Within GGA-PBEsol, Sc2Ru3Sn in P-3m1 is found to have a formation energy from the elements of -0.5 eV/atom. CsSbO2 in C2/c was studied in optB88-vdW (remark: doubtful: it includes the strain energy of another functional's geometry), where its formation energy from the elements equals -1.7 eV/atom. GaAlBP3 in Imm2 was studied in HSE, where its formation energy from the elements equals -0.4 eV/atom. Within HSE, HfTiNiW3 in R3m is found to have a formation energy from the elements of 0.1 eV/atom. LiCu2BiS4 in I-42m was studied in r²SCAN+SOC, where its formation energy from the elements equals -0.5 eV/atom. Within rVV10, YLu2F3Br6 in C2/m is found to have a formation energy from the elements of -2.8 eV/atom. ZnCuSnSiAs4 in I-4 was studied in DFT-LDA, where its formation energy from the elements equals -0.1 eV/atom. Within HSE, Zr3Ge3Ta2C2 in Fmmm is found to have a formation energy from the elements of 0.4 eV/atom. Within rev-vdW-DF2, Rh3CuIn4 in P4/mmm is found to have a formation energy from the elements of -0.3 eV/atom. Within DFT-LDA, Y2In2Se3S3 in P1 (remark: doubtful: it includes the strain energy of another functional's geometry) is found to have a formation energy from the elements of -1.3 eV/atom. Within HSE, TiCuZnSn in Pmmm is found to have a formation energy from the elements of -0.2 eV/atom. Within SevenNet-0 (machine-learned potential), Mo3WN2 in Pmm2 is found to have a formation energy from the elements of -0.3 eV/atom. InAlPSb in P222_1 was studied in DFT-LDA, where its formation energy from the elements equals -0.2 eV/atom. Within r²SCAN, GaAlIn2Sb4 in Cm is found to have a formation energy from the elements of -0.2 eV/atom. Within GGA-PBEsol, Hf3TaNi2 in Fmm2 is found to have a formation energy from the elements of -0.3 eV/atom. HfWS2Te2 in P-6m2 was studied in r²SCAN+rVV10, where its formation energy from the elements equals -0.9 eV/atom. BaPtSi3 in I4mm was studied in MACE-MPA-0 (machine-learned potential), where its formation energy from the elements equals -0.6 eV/atom. PtAg2 in I4/mmm was studied in HSE (remark: doubtful: it includes the strain energy of another functional's geometry), where its formation energy from the elements equals 0.0 eV/atom. Within r²SCAN+D3(BJ)-ATM, Li2Zn2AsP in Cm is found to have a formation energy from the elements of -0.6 eV/atom. Within r²SCAN+D3(BJ)+SOC, La2Y2GePTe2 in P2/m is found to have a formation energy from the elements of -1.7 eV/atom. Within GGA-PBEsol, W2Nb2CN3 in Amm2 is found to have a formation energy from the elements of -0.8 eV/atom. SiBiTe3 in R-3 was studied in PBEsol+D3(BJ), where its formation energy from the elements equals -0.1 eV/atom. Fr2Au6SeS3 in Cm was studied in GGA-PBEsol, where its formation energy from the elements equals -0.4 eV/atom. Within HSE, Ti3WZn2 in P4/mmm is found to have a formation energy from the elements of -0.1 eV/atom. Within rMS-RPBEl, W2MoSi6 in Fmmm (remark: doubtful: it includes the strain energy of another functional's geometry) is found to have a formation energy from the elements of -0.4 eV/atom. Ga3AlP4 in Pm was studied in DFT-LDA (remark: doubtful: it includes the strain energy of another functional's geometry), where its formation energy from the elements equals -0.4 eV/atom. Cr6MnCoSn4 in I4mm was studied in N12 (remark: doubtful), where its formation energy from the elements equals 0.1 eV/atom. In experiments on LiTaO3 (R3c), the formation enthalpy is -1416 kJ/mol, or -2.935 eV/atom (rhombohedral, powder, 298 K, oxide melt solution calorimetry with thermochemical cycle). Within vdW-DF-cx, ferroelectric LiTaO3 in R3c is found to have a formation energy from the elements of -2.8 eV/atom. Th3S3H3IBr2 in Cm was studied in r²SCAN+D3(BJ), where its formation energy from the elements equals -1.8 eV/atom. ScCuS2 in P-42_1m was studied in HSE, where its formation energy from the elements equals -1.5 eV/atom. Zn2GeSiN4 in I-4 was studied in RPA@r²SCAN, where its formation energy from the elements equals -0.6 eV/atom. Within r²SCAN+D3(BJ), Al4PAs3 in Pmm2 is found to have a formation energy from the elements of -0.6 eV/atom.